Simulation summary

DFT (PBE) predicts that an atomically thin sheet of manganese phosphorus triselenide (remark: not the ground state) has a unit cell dimension a of 6.401 Å, a mean nearest-neighbour (NN) spacing of 2.323 Å, a vertical height h between the lowest and highest atoms of 3.411 Å and an average distance between P and its 4 nearest neighbours of 2.226 Å.
DFT (PBE) predicts that a (100)-oriented surface of Ga2PSb (Pmn2_1) (8.3 Å thick) has an IP of 5.09 eV.
DFT (PBEsol) gives Mg3AsP (Cmme) an average distance between As and its 6 nearest neighbours of 2.664 Å.
revPBE predicts that the (010) surface of TiMo (Cmmm) (6.9 Å film) has a density of states within about 0.2 eV of the Fermi energy of 1.333 states/eV per atom.
DFT (PBEsol) predicts that a neutral vacant O site (site 2 of 4) in TaFeLaKO6 (P4mm) (30-atom supercell) (remark: not the ground state) has a density of states within about 0.4 eV of the Fermi energy of 0.272 states/eV per atom, a spin polarization around the Fermi energy of -76.13 %, a cell spin magnetic moment of 11.12 μ_B and a maximum spin magnetic moment on a single atom of 3.395 μ_B.
r2SCAN meta-GGA predicts that PtNiCo4Fe6 (C2/m) has a magnetic moment of 2.24 μB per atom.
r2SCAN meta-GGA predicts that NiCoFe (P3m1) (remark: doubtful: it includes the strain energy of another functional's geometry) has a ΔHf of 0.03 eV/atom.
r2SCANh gives a Br dopant on a Se site in SnTiS3Se (P3m1) (1 out of 4) a calculated largest energy gap near the Fermi level of 0.575 eV and a calculated E_LUMO − E_HOMO of 0.000 eV.
DFT (PBEsol) predicts that a neutral interstitial Cu atom in eskolaite (chromia) (40-atom supercell) (remark: doubtful) has a cell spin magnetic moment of 0.000 μ_B and a maximum spin magnetic moment on a single atom of 2.107 μ_B.
PBE+D3(BJ) gives ZrTiNTe2 (R3m) a density of states within about 0.2 eV of the Fermi energy of 0.402 states/eV per atom.
HSE03 predicts that the (001) surface of TiO2(B) (C2/m) (12.7 Å film) has an IP of 7.79 eV. Experimentally, TiO2 (P42/mnm) has an ionisation energy of 7.36 eV (single crystal, (001) face, photoelectron spectroscopy).
DFT (PBE) gives the (100) surface of CoZrP2 (P4/nmm) (5.4 Å film) a density of states within about 0.2 eV of the Fermi energy of 0.776 states/eV per atom.
PW91 predicts that a (100)-oriented surface of IrK4O4 (I4/m) (7.8 Å thick) has a maximum spin magnetic moment on a single atom of 1.553 μ_B.
PET-OMat-S (machine-learned potential) gives Bi3Ni4AsP4 (P1) an arithmetic mean of the Voigt and Reuss shear moduli of 36.65 GPa, a Hill Young's modulus EH of 97.75 GPa, a maximum zone-centre phonon frequency ω_max of the modelled cell of 336.0 1/cm and a ΔE_mix vs. Pca21 NiAsP and Pca21 NiBiP of 33.51 meV per atom.
DFT (PBE) predicts that the (110) surface of chalcopyrite CuInSe2 (I-42d) (4.2 Å film) has a mean nearest-neighbour (NN) spacing of 2.458 Å, a distance between the top and bottom atomic planes of the slab of 2.703 Å and a shortest nearest-neighbor distance of 2.352 Å.
DFT (PBEsol) gives a (010)-oriented surface of AlGaInAs3 (Imm2) (4.2 Å thick) a calculated lowest direct band-gap energy E_dir of 1.314 eV.
vdW-DF-C09 gives a Hg dopant on a Ga site in Al2GaN3 (Cmc2_1) (1 out of 4) (remark: doubtful) a calculated largest energy gap near the Fermi level of 2.100 eV. Experiment gives Al2GaN3 (alloy, P63mc) a band gap of 4.87 eV (film, optical transmittance and reflectance).
DFT (PBEsol) gives Ga2InK (Fm-3m) a V/N of 23.3 A^3/atom.
DFT (PBEsol) predicts that a (11-20)-oriented surface of Al2Cu3Co (R-3m) (3.9 Å thick) has a specific surface energy of 1.22 J m⁻².
DFT (PBE) gives a (001)-oriented surface of Fe6Mn (C2/m) (16.9 Å thick) (remark: doubtful) a specific surface energy of 2.55 J m⁻².
DFT (PBE) gives a N dopant on an O site (site 4 of 4) in Ti2PbSrO6 (Pmm2) (doped with 16.7% nitrogen) a unit cell dimension a of 3.755 Å, a b lattice parameter of 7.672 Å, a c of 4.940 Å, an average distance from the impurity site to the 2 nearest atoms of 1.975 Å and a relative change in mean atomic volume of 2.391 %.
HSE06@PBE gives an atomically thin sheet of SnGeS2 (Pmc2_1) (1-layer-thick film) a calculated lowest direct band-gap energy E_dir of 2.308 eV.
DFT (PBE) predicts that a neutral vacant Si site (site 1 of 5) in W3GeSi5 (Cm) (27-atom supercell) has a density of states within about 0.4 eV of the Fermi energy of 0.334 states/eV per atom.
DFT (PBE) gives germanium a V/N of 24.0 A^3/atom. Experiment gives it a volume of 22.64 Å³/atom (298 K, diffraction).
DFT (PBE) predicts that a neutral Co-on-Fe antisite in B2 CoFe (Pm-3m) (32-atom cell) has a density of states within about 0.4 eV of the Fermi energy of 0.718 states/eV per atom, a spin polarization around the Fermi energy of -58.31 %, a cell spin magnetic moment of 71.84 μ_B and a maximum spin magnetic moment on a single atom of 2.865 μ_B.
DFT (PBE) gives Zn substituting for Al (3-fold site) in IrAl3 (P63/mmc) (16.7% Zn) a unit cell dimension a of 4.298 Å, a c of 7.800 Å, an average distance from the impurity site to the 3 nearest atoms of 2.481 Å and a relative change in mean atomic volume of 0.001 %.
rev-vdW-DF2 gives W2S3Se (P2/m) a calculated lowest direct band-gap energy E_dir of 1.376 eV.
r2SCAN meta-GGA predicts that an atomically thin sheet of Si5GeP6 has an alloy formation energy referenced to the corresponding GeP and SiP sheets of 4.134 meV per atom.
DFT-LDA predicts that the (11-20) surface of GaAlNP (R3m) (6.9 Å film) has a calculated lowest direct band-gap energy E_dir of 0.655 eV.
PBE+D3(BJ) gives GaInSe2 (Pm) an average distance between In and its 4 nearest neighbours of 2.652 Å and an average distance between Ga and its 4 nearest neighbours of 2.517 Å.
DFT (PBE) predicts that a (100)-oriented surface of Co3Fe (P2/m) (8.4 Å thick) has a work function φ of 4.39 eV.
DFT (PBEsol) predicts that Zn substituting for Cu (site 3 of 3) in AuCuSn2 (P3m1) (1 in 9) has a unit cell dimension a of 4.247 Å, a c of 15.75 Å, an average distance from the impurity site to the 8 nearest atoms of 2.734 Å and a relative change in mean atomic volume of 0.767 %.